Calculated properties

Y₂(CN₂)₃ (R3̄c)
functional: HSE06
theoretical least direct gap: 5.31 eV

Co9Si (R-3m)
functional: r2SCAN, by a search for non-collinear orders
net moment with spins free to turn: 16.27 μB per formula unit

(105) NbMn₂ surface (I4/mmm)
functional: r2SCAN+rVV10
surface energy: 2.40 J/m²

Cr₃Ga (Pm3̄n), double counting: fixed, bands: pbesol, kelvin: 600
functional: PBEsol+DMFT at 600 K with a fixed double counting, paramagnetic
paramagnet's gap by DMFT: 0.0 eV
mass enhancement by DMFT: 1.83
electronic heat capacity coefficient γ by DMFT, per formula unit: 15.5 mJ/(mol K²)
lasting local moment by DMFT: 0.72 μB
instantaneous local moment by DMFT: 2.36 μB

Gd₂VO₅ (P2₁/m)
functional: r2SCAN+U
largest atomic moment: 6.86 μB
magnetisation: 0.00 T
lead of parallel spins over the best other order: -3 meV per magnetic atom

SrSnO₂ (P4/nmm)
functional: r²SCAN
density: 4.33 g/cm³
energy above competing phases: 297 meV/atom
cohesive energy: 4.70 eV/atom

Bi₄Se₅ (C2/m)
functional: r2SCAN+rVV10
volume: 29.7 Å³ per atom

TiW₃Si₂ (P4mm)
functional: r²SCAN
density: 12.34 g/cm³
energy above competing phases: 160 meV/atom
cohesive energy: 6.53 eV/atom
states at Fermi level: 0.46 per eV per atom

Y₄MnN₅ (Pmmn)
functional: r²SCAN
volume: 13.7 Å³ per atom

Sc₄N (C2/m)
functional: r²SCAN
volume: 19.3 Å³ per atom

GaMo3O6 (R-3)
functional: r²SCAN
volume: 11.9 Å³ per atom

ordered MnHg₀.₅Cd₀.₅ (Fm3̄m)
functional: r²SCAN
volume: 18.0 Å³ per atom

MgScHfTiO₆ (R3)
functional: HSE06
theoretical band gap: 2.40 eV

TaNb5WBi (Pmm2), (120) surface
functional: r²SCAN
work function: 3.99 eV

Ca₂ZrCrC₂N₂ (P6₃/mmc)
functional: r²SCAN
formation energy: -0.92 eV per atom

ZnCoFe2V2O10 (Pmn21)
functional: r²SCAN
gain of a spin spiral over the lowest collinear order: 3.5 meV per magnetic atom
twist of the spin spiral: 492 ° per nm
period of the spin spiral: 7 Å
angle from collinear of the spiral's nearest spins that turn: 70 °

Fe₂CuBe₂Al (P4/mmm)
functional: r²SCAN
density: 5.71 g/cm³
energy above competing phases: 97 meV/atom
cohesive energy: 4.20 eV/atom
states at Fermi level: 0.34 per eV per atom

WP (I41md)
functional: r²SCAN
formation energy: -0.38 eV per atom

BaY₃InSi₂ (Pmmn)
functional: PBEsol
formation energy: -0.68 eV per atom

MgHg7Te8 (F-43m)
functional: r2SCAN+rVV10
bulk modulus: 42 GPa

SrLaCrRuO₆ (P2)
functional: HSE06
theoretical least direct gap: 1.77 eV

Al7Si8 (P2/m), no spin
functional: r²SCAN
formation energy: 0.10 eV per atom

NiMnO₃ (Pnnm)
functional: r2SCAN+U
density: 5.31 g/cm³
energy above competing phases: 157 meV/atom

TaBF₈ (P1̄)
functional: r2SCAN+rVV10
density: 4.48 g/cm³
energy above competing phases: 4 meV/atom
cohesive energy: 5.47 eV/atom

La₂O₃ (Pbcn)
functional: the RPA on formation and cohesion (on r2SCAN's orbitals)
formation energy by the RPA: -3.54 eV per atom
expt.: La2O3 (P-3m1): formation enthalpy -1794.1 kJ/mol (298 K)

YB₃C₃ (Pm3̄n)
functional: r²SCAN
bulk modulus: 263 GPa

LuZrFe8B2 (P6/mmm)
functional: r²SCAN
shear modulus: 87 GPa
Young's modulus: 220 GPa

Ti₅FeSb₃ (P6₃/mcm)
functional: r²SCAN
largest atomic moment: 2.51 μB
magnetisation: 0.09 T
size of the spin polarisation at Fermi level: 35 %
lead of parallel spins over the best other order: 20.8 meV per magnetic atom

Cu₃Zn₂O₅ (C2/m)
functional: r2SCAN+rVV10
largest atomic moment: 0.57 μB
magnetisation: 0.00 T
lead of parallel spins over the best other order: -114 meV per magnetic atom

NiAl₂(P₂S₆)S₂ (C2/m)
functional: r2SCAN+rVV10
largest atomic moment: 1.41 μB
magnetisation: 0.00 T
lead of parallel spins over the best other order: -28 meV per magnetic atom

AgNbO3 (R-3)
functional: r²SCAN
volume: 13.5 Å³ per atom
expt.: AgNbO3 (Pbcm): volume 12.15 Å³/atom (292 K, diffraction)

Y2NiSiO6 (P21/c)
functional: r2SCAN+U
remark: the magnetic order is undecided
largest atomic moment: 1.67 μB
magnetisation: 0.00 T
lead of parallel spins over the best other order: 0.0 meV per magnetic atom